Computed values

α-UO₃ (101̄0) surface (space group P3̄m1, #164), 19.5 Å film
functional: HISS+SOC
calculated minimum direct band gap: 3.514 eV
observed: bulk UO3 (P21): band gap = 2.17 eV (experimental value quoted from Idriss)

GeSi2 (space group I41/amd), (100) surface, 7.8 Å film, hydrogen-capped
functional: HSE06 hybrid DFT
calculated minimum direct band gap: 1.813 eV

In₂STe₂ (100) surface (space group Imm2, #44), 6.5 Å film
functional: HSE12
calculated minimum direct band gap: 2.632 eV

RbAu₂PSe₄ (010) surface (space group I222, #23), 12.0 Å film
functional: HISS
calculated minimum direct band gap: 3.021 eV